crystal; space group; case; expt.; theory; remark; result
Ca1 O2 Sr1; P-6m2; +1% [1-100] uniaxial strain; -; DFT-PBE; -; reciprocal of the direction-averaged inverse hole effective mass 0.813 m0
zinc-blende SnC; F-43m; -; -; PBEsol+D3; -; "Poisson's ratio (Hill) 0.237; Vickers hardness (empirical model) 13.55 GPa; v_L (polycrystal) 6.138 km/s; polycrystalline transverse sound velocity 3.604 km/s; Θ_D (elastic) 474.9 K"
C2 Si1 Sn1; P3m1; P3m1 configuration, 38% heteroatomic pairs; -; DFT-PBE; -; volume per atom 13.4 A^3/atom
SnZnSe2; P4mm; -; -; vdW-DF-cx; -; min. optical phonon freq. at Γ (imag. as negative) 40.89 cm^-1
Ge; -; -; volume = 22.64 Å³/atom (298 K, diffraction); revTPSS; -; volume per atom 22.2 A^3/atom
K1 La1 O6 Sn2; P4/mmm; -; -; PBEsol+U; -; "polycrystalline shear modulus in the Voigt-Reuss-Hill approximation 87.92 GPa; modulus of elasticity (Hill average) 222.3 GPa; second-order elastic constant C11 294.4 GPa; second-order elastic constant C12 77.54 GPa; second-order elastic constant C13 92.95 GPa"
As2 Br3 Ca6 Cl3; Pmmm; (001) in-plane biaxial strain of -1.5%; -; PET-OMat-S+D3(BJ) (machine-learned potential); -; volume per atom 27.1 A^3/atom
K2NiF4-type Ca2SiO4; -; (110) in-plane biaxial strain of +1%; -; DFT-PBEsol; -; out-of-plane strain normal to (110) -0.456 %
Al1 As4 B1 Ga2; Pm; at 3 gigapascals; -; DFT-PBE; -; "lattice constant a 5.505 Å; b-axis lattice constant 3.826 Å; cell length c 7.718 Å; crystal density 4.872 g cm⁻³; average distance from each atom to its closest neighbor 2.273 Å; minimum distance from B to its nearest neighbors 2.092 Å"
Fe1 La2 Mn1 O6; R-3; -1% [0001] uniaxial strain; -; DFT-PBEsol; not the ground state; mean strain normal to the load axis 0.268 %
kieserite-type MgH2SeO5; C2/c; +3% [010] uniaxial strain; -; DFT-PBE; -; volume per atom 11.4 A^3/atom
Ga1 P1; -; (001) in-plane biaxial strain of +2.4%; unstrained Ga1 P1 (zincblende, F-43m): smallest direct gap = 2.78 eV (300 K); HSE06@PBE; -; computed minimum vertical band gap 2.025 eV
O2 Zr1; P42/nmc; -1.6% [100] uniaxial strain; O2 Zr1 (tetragonal, P42/nmc): smallest direct gap = 5.87 eV (film, nanostructure, 5 nm layers in Al2O3 nanolaminate, Al2O3 absorption subtracted, optical transmission and reflection); GW (G0W0@LDA); -; computed minimum vertical band gap 5.841 eV
GaBAsSb; R3m; -; -; rev-vdW-DF2; -; volume per atom 20.2 A^3/atom
H4 K2 Na2 S3 Se1; Cm; +6.75% [100]/[010] shear strain; -; DFT-r2SCAN; -; "average distance from each atom to its closest neighbor 1.847 Å; minimum distance from H to its nearest neighbors 1.344 Å; d_max from H to its first coordination shell 1.468 Å"
Co1 Fe2 Ni1; R-3m; -; -; EAM (force field); without LO-TO splitting; maximum zone-center phonon frequency (no LO-TO splitting) 295 cm^-1
O2 Sn1; P6222; -; -; AM05; doubtful; reciprocal of the direction-averaged inverse hole effective mass 4.180 m0
Ag1 La1; Pm-3m; constrained to the ScAg lattice; -; DFT-r2SCAN; -; "average DOS within approximately ±0.2 eV of the Fermi level 0.914 states/eV per atom; average band velocity magnitude at E_F 6.120 10⁵ m/s"
Cd3 Hg1 S4; P3m1; -; -; B3PW91; -; computed minimum vertical band gap 1.745 eV
Nb2 Ru2 Ta1 W1; P4mm; +1.5% (110) biaxial strain, out-of-plane dimension fixed; -; TPSS; -; computed E_g 0.00 eV
C2 Ge2 Pb1 Si3; P3m1; -; -; rVV10; -; average DOS within approximately ±0.2 eV of the Fermi level 0.173 states/eV per atom
La3Co2; R-3; -; -; BLYP; -; average DOS within approximately ±0.4 eV of the Fermi level 1.231 states/eV per atom
Mo1 Nb1 P4 Ta2; Pm; -; -; PET-OMat-S (machine-learned potential); -; min. optical phonon freq. at Γ (imag. as negative) 108.2 cm^-1
Al4 Cu1 Pt3; R3; -; -; EAM (force field); -; "second-order elastic constant C11 142.5 GPa; second-order elastic constant C12 146.2 GPa; second-order elastic constant C13 115.0 GPa; second-order elastic constant C33 157.6 GPa; second-order elastic constant C44 -2.37 GPa"
Mg1 O6 Sb2; P-421m; -; -; PBEsol+D3(BJ); doubtful: it includes the strain energy of another functional's geometry; E − E(P42/mnm ordering) 137.0 meV/atom
Cu2 F6 Li1 Sc1; Fm-3m; at 6 gigapascals; -; HSE03; -; computed minimum vertical band gap 2.427 eV
ZrNbN2; P4/mmm; +1.2% biaxial strain in the (001) plane; -; MACE-MPA-0 (machine-learned potential); -; "strain-induced change in total energy 5.753 meV/atom; direction-averaged in-plane stress σ_ip (positive for tension) 6.375 GPa"
Ga1 Hg1 S1 Se1; -; two-dimensional structure, strained +2% along both in-plane axes; -; DFT-PBE; -; "average distance from each atom to its closest neighbor 2.536 Å; thickness excluding van der Waals radii 5.571 Å; minimum distance from Se to its nearest neighbors 2.861 Å; d_max from Se to its first coordination shell 2.861 Å"
Al2 Cu1; I4/mmm; -; -; DFT-PBEsol; doubtful; average band velocity magnitude at E_F 10.31 10⁵ m/s
Al1 Hf1 In1 N2 Zr3; P3m1; -; -; SevenNet-0 (machine-learned potential); -; volume per atom 17.0 A^3/atom
Mg1 Se2 Zn1; P3m1; +1.5% [0001] uniaxial strain; -; DFT-PBEsol; -; mean strain normal to the load axis -0.426 %
Si1 Sn1; P63mc; +1% [1-100] uniaxial strain; -; DFT-PBE; -; min. optical phonon freq. at Γ (imag. as negative) 49.82 cm^-1